- CPbSiSn (Pmn2₁): PBEsol+SOC density of states within about 0.4 eV of the Fermi level 0.345 states/eV per atom
- silver subfluoride (Ag₂F) (P-3m1): PBEsol lattice constant a 2.941 Å, lattice constant c 5.735 Å, density 9.070 g/cm³, mean distance to the nearest neighbour 2.451 Å, mean distance from Ag to its 3 nearest neighbours 2.451 Å; vs observed: a = 2.989 Å (anti-CdI2 type), density = 8.57 g/cm³
- NbWMo (Fmm2): PBEsol density of states within about 0.4 eV of the Fermi level 0.505 states/eV per atom
- GaSSbSe₂, 2D slab: PBE+D3 (remark: doubtful: it includes the strain energy of another functional's geometry) formation energy -0.32 eV/atom
- GaInO₃ (Cm): PBEsol formation energy -1.73 eV/atom
- Li₂Rb₂SSe (P4mm), superlattice with 1/1 periodicity: r2SCAN density 3.279 g/cm³, mean distance to the nearest neighbour 2.850 Å, lattice constant a 4.504 Å, lattice constant c 7.386 Å, mean distance from Se to its 4 nearest neighbours 2.637 Å, mean distance from S to its 4 nearest neighbours 2.578 Å
- Mg2AuAgZnCd (P-6m2), 1 + 1 superlattice: PBE density of states within about 0.4 eV of the Fermi level 0.274 states/eV per atom
- CNbSSb (Imm2): PBEsol volume 16.6 Å³/atom
- Co₂RhRu (P3m1): PBE (remark: doubtful: it includes the strain energy of another functional's geometry) formation energy 0.11 eV/atom
- NbSe₂ (niobium diselenide), 2D slab: PBE+D3(BJ) lattice constant a 3.430 Å, mean distance to the nearest neighbour 2.599 Å, height between the outermost atoms 3.366 Å
- cubic strontium titanate: r2SCAN (remark: doubtful) hole mass (harmonic mean over directions) 1.157 m_e
- SSeZr, 2D slab, two monolayers stacked with a 180° twist, selenium above sulfur: HSE06 calculated smallest direct gap 1.895 eV
- Cl₆KTeTl (R-3m), superlattice with 2/2 periodicity: r2SCAN volume 28.9 Å³/atom
- MgNaSb (P4/nmm): PBEsol volume 27.0 Å³/atom; vs observed: volume = 27.57 Å³/atom (diffraction)
- CoFeNiPt (P4/mmm): PBE volume 12.5 Å³/atom
- Mo₄S₂Se₅Te (P3m1): PBE+D3(BJ) formation energy -0.70 eV/atom
- AgFLi (P2/m), superlattice with 1/1 periodicity: PBE density of states within about 0.4 eV of the Fermi level 0.092 states/eV per atom
- Li₂NaRbSe₄ (P-3m1), superlattice with 2/2 periodicity: PBEsol volume 25.1 Å³/atom
- Ta2NbVC2 (P3m1), 1 + 1 superlattice: SevenNet-0 (machine-learned potential) bulk modulus 198 GPa
- BrClCsISn (Pmmm), superlattice with 2/2 periodicity: HSE06@PBE calculated band gap 1.87 eV
- GaInS₂, 2D slab, bilayer, 0° twist, S at the hollow site: rVV10 calculated band gap 1.40 eV
- GaInSe₂, 2D slab: PBE+D3(BJ)+SOC (remark: doubtful) ionization energy 5.74 eV
- CoNiSi4 (P4/mmm): PBE formation energy -0.45 eV/atom
- AsGaInP (Pmm2), superlattice with 1/1 periodicity: r2SCAN density 4.988 g/cm³, mean distance to the nearest neighbour 2.458 Å, lattice constant a 4.065 Å, lattice constant b 4.091 Å, lattice constant c 5.815 Å, mean distance from In to its 4 nearest neighbours 2.576 Å